Formula & Symmetry & System & Method & Remark & Result & experiment \\
\hline
ordered Ta$_{0.125}$Nb$_{0.875}$N & P2/m & - & MACE-MPA-0 (machine-learned potential) & - & shear modulus (Hill average) 77.98 GPa; Young's modulus (Hill average) 214.5 GPa & - \\
hafnium germanate (HfGeO$_{4}$) & Pc & - & MACE-MPA-0 (machine-learned potential) & - & formation energy -2.72 eV per atom & - \\
ZnSnPbCl$_{6}$ (zinc tin lead chloride) & #149 & on the lattice of CdSnPbCl6 & PBEsol & without LO-TO splitting & highest zone-center phonon frequency 229 cm⁻¹ & - \\
MnNi$_{5}$Pd$_{6}$ & P4/mmm & - & PBE & - & net magnetic moment 0.80 μB per atom & - \\
CdLi & P$\bar{6}$m2 & - & PET-OMat-S (machine-learned potential) & - & formation energy -0.17 eV per atom & - \\
willemite-II silicon nitride & I$\bar{4}$3d & - & PBEsol & - & formation energy -1.18 eV per atom & Si3N4 (β, P63): formation enthalpy -827.8 kJ/mol \\
Co$_{4}$Mn$_{3}$ & R$\bar{3}$m & - & PBE & doubtful: it includes the strain energy of another functional's geometry & formation energy 0.16 eV per atom & - \\
K2TaNbO6 & Amm2 & +0.75% biaxial strain in the (001) plane & PET-MAD-S 1.6 (machine-learned potential) & - & volume 13.0 Å³ per atom & - \\
HfO$_{4}$V & Pc & - & r2SCAN & - & lattice constant a 4.865 Å; lattice constant b 4.911 Å; lattice constant c 5.314 Å; density 7.718 g/cm³; mean distance to the nearest neighbour 1.895 Å; β of the conventional cell 96.02 ° & - \\
Al3N2As & P3m1 & on the lattice of Al3N2P & PBE & - & density of states within about 0.2 eV of the Fermi level 0.171 states/eV per atom; Drude plasma energy (mean over directions) 3.885 eV; Drude plasma energy (in the basal plane) 4.209 eV; resistivity times mean free path, ρλ (mean over directions) 22.67 10⁻¹⁶ Ω m²; resistivity times mean free path, ρλ (in the basal plane) 19.70 10⁻¹⁶ Ω m² & - \\
Hf3VO8 & Pmm2 & - & WC & doubtful: it includes the strain energy of another functional's geometry & formation energy -3.29 eV per atom & - \\
BiSb$_{3}$Te$_{6}$ & Cm & - & PBE+D3(BJ) & - & volume 32.0 Å³ per atom & - \\
ordered In$_{0.4}$Ga$_{0.6}$N & R3m & - & PET-MAD-S 1.6 (machine-learned potential) & - & volume 13.0 Å³ per atom & - \\
BiSb$_{2}$ScTe$_{6}$ & R3m & - & r2SCAN+rVV10 & - & mean electron effective mass 0.20 electron masses & - \\
Pb$_{4}$Se$_{7}$Sn$_{3}$ & R$\bar{3}$m & ordered, space group R$\bar{3}$m, 29% unlike pairs & LDA & - & formation energy -0.49 eV per atom & - \\
ordered Ge$_{0.25}$Si$_{0.75}$O$_{2}$ & Immm & ε$_{biax}$ = +0.75% in the (001) plane & rigid-ion Morse (force field) & - & volume 8.7 Å³ per atom & - \\
Fe$_{2}$Hf & Fd$\bar{3}$m & - & PBEsol & - & lowest optical phonon at the zone centre (negative if imaginary) 148.8 cm⁻¹ & - \\
VW$_{3}$ & Cmmm & +1% biaxial strain in (001), no Poisson relaxation & PBEsol & - & mean distance to the nearest neighbour 2.664 Å; shortest distance from W to its first shell of neighbours 2.640 Å; longest distance from W to its first shell of neighbours 3.166 Å & - \\
Au$_{3}$Cu$_{4}$InSn$_{4}$ & P4mm & - & PBE & - & volume 19.5 Å³ per atom & - \\
CaO$_{6}$SnZr$_{2}$ & P4/mmm & - & PBE & without LO-TO splitting & highest zone-center phonon frequency 765 cm⁻¹ & - \\
Mo$_{3}$NbS$_{8}$ & Imm2 & +1% biaxial strain in (001), no Poisson relaxation & PBE+D3(BJ) & doubtful & density of states within about 0.4 eV of the Fermi level 0.241 states/eV per atom & - \\
Ba$_{2}$BiO$_{6}$Ta & R$\bar{3}$ & - & PBE & doubtful: it includes the strain energy of another functional's geometry & formation energy -2.60 eV per atom & - \\
BiSe & Fm-3m & - & r2SCAN & - & density of states within about 0.2 eV of the Fermi level 0.744 states/eV per atom; mean Fermi velocity 9.999 10⁵ m/s; elastic constant C11 113.7 GPa; elastic constant C12 35.16 GPa; elastic constant C44 -10.10 GPa & - \\
CuNiSe$_{2}$ & P3m1 & - & PBEsol & - & density of states within about 0.2 eV of the Fermi level 0.982 states/eV per atom; mean Fermi velocity 3.685 10⁵ m/s & - \\
ordered Sn$_{0.25}$Si$_{0.25}$Ge$_{0.5}$ & Cm & - & PBEsol & - & volume 25.3 Å³ per atom & - \\
ordered Si$_{0.5}$Sn$_{0.5}$ & Pm & - & BLYP & doubtful & density of states within about 0.2 eV of the Fermi level 0.047 states/eV per atom & - \\
B$_{3}$GaN$_{6}$Sc$_{2}$ & Cm & - & PET-MAD-S 1.6+D3(BJ) (machine-learned potential) & - & lowest optical phonon at the zone centre (negative if imaginary) -101.2 cm⁻¹ & - \\
3R-WS2 & R3m & - & PBE+D3(BJ) & - & mean electron effective mass 0.53 electron masses & - \\
ISbW & P$\bar{6}$m2 & - & r2SCAN & - & density of states at the Fermi level 0.861 states/eV per atom & - \\
rhombohedral Bi$_{2}$FeAlO$_{6}$ & #146 & - & PBE & not the ground state; doubtful & hole mass (harmonic mean over directions) 4.325 m_e & - \\
CaF$_{4}$Zn & I4$_{1}$/amd & - & LDA & - & volume 11.2 Å³ per atom & CaF4Zn (I41/a): volume 13.00 Å³/atom (diffraction) \\
MgSiP2 & Pna21 & - & PET-MAD-S 1.6 (machine-learned potential) & - & volume 21.1 Å³ per atom & MgSiP2 (I-42d): volume 20.65 Å³/atom (diffraction) \\